DFT results

Within EAM (force field), WNi5PtCu5 (Cm) (at 5 GPa) (remark: doubtful: it relaxed to a cell whose proportions differ from the given one's by over 8%) is found to have a volume per atom of 11.4 A^3/atom.
ordered Pd$_5$Se$_{0.5}$S$_{3.5}$ (#1) (+2% uniaxial strain along [010]) was studied in PBEsol, where its volume per atom equals 16.6 A^3/atom.
Fe$_3$Al$_5$ (#65) was studied in PBEsol, where its volume per atom equals 12.4 A^3/atom.
Hf$_6$CuAuAl$_4$ (#139) was studied in PBEsol, where its volume per atom equals 18.0 A^3/atom.
Nb$_2$Co$_4$AlGa (#123) (P4/mmm order with 100% unlike pairs) was studied in PET-OMat-S (machine-learned potential), where its volume per atom equals 13.3 A^3/atom.
CuGe2 (C2/m) was studied in PBEsol, where its volume per atom equals 16.1 A^3/atom.
Within PET-OMat-S (machine-learned potential), TaCo2Al5 (I4/mmm) (at 1.5 GPa) is found to have a volume per atom of 13.7 A^3/atom.
Within r²SCAN, CsLaTe$_2$ (#194) is found to have a volume per atom of 43.8 A^3/atom.
Within GFN1-xTB (tight binding), Pb6CdSTe6 (R3m) (-0.5% biaxial strain in the (0001) plane) is found to have a volume per atom of 28.8 A^3/atom.
Within WC, Cu2PbTe3 (Imm2) (at 2 GPa) is found to have a volume per atom of 28.8 A^3/atom.
Mg$_2$CdI$_6$ (#12) (at 8 GPa) was studied in HSE06+D3, where its volume per atom equals 27.9 A^3/atom.
IrNi$_6$ (#166) was studied in PBEsol, where its volume per atom equals 11.2 A^3/atom.
Within rev-vdW-DF2, Hf$_2$TiSSe$_5$ (#156) (+0.5% biaxial strain in the (0001) plane) is found to have a volume per atom of 23.5 A^3/atom.
Within PBEsol, NpCu$_4$Al$_8$ (#139) (+1.5% biaxial strain in the (001) plane) is found to have a volume per atom of 15.2 A^3/atom.
Ti$_4$FeAu$_3$ (#123) (-1.5% biaxial strain in the (110) plane) was studied in r²SCAN, where its volume per atom equals 15.6 A^3/atom.
CdHfO$_3$ (#155) (R3 order with 12% unlike pairs) was studied in r²SCAN, where its volume per atom equals 13.7 A^3/atom.
HfCuCd (P-62m) was studied in SevenNet-0 (machine-learned potential) (remark: doubtful: it relaxed to a cell whose proportions differ from the given one's by over 8%), where its volume per atom equals 18.0 A^3/atom.
ZrMo2Se8 (P-3m1) was studied in HSE06+D3(BJ), where its volume per atom equals 26.6 A^3/atom.
Within MACE-MPA-0 (machine-learned potential), SrCaPd$_2$CuGe$_3$ (#1) is found to have a volume per atom of 20.7 A^3/atom.
Within MACE-MPA-0 (machine-learned potential), moganite (SiO2) (C2/c) (-0.8% biaxial strain in the (010) plane) is found to have a volume per atom of 13.5 A^3/atom. In the lab, unstrained SiO2 (C2/c) shows a volume of 12.67 Å³/atom (298 K, diffraction).
Within PBEsol, RuNi2Ge4 (R-3m) is found to have a volume per atom of 14.8 A^3/atom.
K$_2$ZnSe$_2$ (#72) was studied in HSE06, where its volume per atom equals 29.9 A^3/atom.
Within PET-OMat-S (machine-learned potential), cubic CaVO3 (Pm-3m) is found to have a volume per atom of 11.4 A^3/atom.
Within WC, CsCl-type CoSi (#221) (-4.5% biaxial strain in the (001) plane) is found to have a volume per atom of 10.5 A^3/atom.
Ta$_2$Co$_3$Al (#123) was studied in PBEsol, where its volume per atom equals 12.9 A^3/atom.
Within r2SCAN+D3(BJ)-ATM, C$_{16}$H$_6$S$_6$ (#15) (at 1.5 GPa) is found to have a volume per atom of 11.7 A^3/atom. Measurements on C16H6S6 (C2/c) at ambient pressure find a volume of 12.73 Å³/atom (160 K, diffraction).
Within rVV10, ZrTeClI (#160) is found to have a volume per atom of 30.9 A^3/atom.
Within PBEsol, Ta$_2$Cr$_2$AlC$_3$ (#194) is found to have a volume per atom of 11.2 A^3/atom.
Within PBEsol, NaCa$_2$AlSe$_4$ (#121) is found to have a volume per atom of 28.5 A^3/atom.
Within PBEsol, CsCrS$_2$ (#71) (no spin) is found to have a volume per atom of 27.2 A^3/atom.
PdNi$_2$AuIn$_2$ (#65) was studied in r²SCAN, where its volume per atom equals 17.7 A^3/atom.
distorted-rutile NbO$_2$ (#88) (at 6 GPa) was studied in r²SCAN, where its volume per atom equals 11.5 A^3/atom. In experiments on NbO2 (I41/a) at ambient pressure, the volume is 11.59 Å³/atom (diffraction).